* CoAlO$_{3}$ (No. 148): r2SCAN+U mean atomic volume 8.5 Å³ per atom
* BaAl$_{2}$Si$_{2}$O$_{8}$ (barium aluminum silicate) (No. 147): r2SCAN+rVV10 mean atomic volume 14.5 Å³ per atom; vs expt.: BaAl2Si2O8 (P21/c): volume = 14.35 Å³/atom (diffraction)
* FeAgAl$_{2}$ (No. 123): r2SCAN mean atomic volume 13.8 Å³ per atom
* Ni$_{4}$Co$_{3}$V$_{9}$C$_{36}$Cl$_{32}$ (No. 1): r2SCAN+rVV10 mean atomic volume 16.3 Å³ per atom
* NbNi$_{3}$Se$_{5}$ (No. 8): r2SCAN+rVV10 mean atomic volume 18.3 Å³ per atom
* BiCu$_{4}$O$_{3}$ (No. 2): r2SCAN+rVV10 mean atomic volume 13.0 Å³ per atom
* Pt$_{3}$CuSnGe$_{3}$ (No. 6): r2SCAN+rVV10 mean atomic volume 17.0 Å³ per atom
* NiZrN$_{2}$ (No. 141): r2SCAN mean atomic volume 10.8 Å³ per atom
* CTeO$_{5}$ (No. 2): r2SCAN+rVV10 mean atomic volume 12.6 Å³ per atom
* Bi$_{2}$SnTe$_{5}$ (No. 6): r2SCAN+rVV10 mean atomic volume 33.9 Å³ per atom
* NaTlIn$_{4}$ (No. 71): r2SCAN mean atomic volume 26.7 Å³ per atom
* Mn$_{5}$NiSi$_{6}$ (No. 4): r2SCAN mean atomic volume 11.6 Å³ per atom
* TiSnSi (No. 4): r2SCAN mean atomic volume 21.6 Å³ per atom
* Mg$_{3}$Si$_{9}$B$_{36}$C (No. 160): r2SCAN mean atomic volume 9.8 Å³ per atom
* CoIr$_{2}$S$_{5}$ (No. 15): r2SCAN+rVV10 mean atomic volume 15.8 Å³ per atom
* MnCrOF$_{2}$ (No. 4): r2SCAN+U mean atomic volume 12.2 Å³ per atom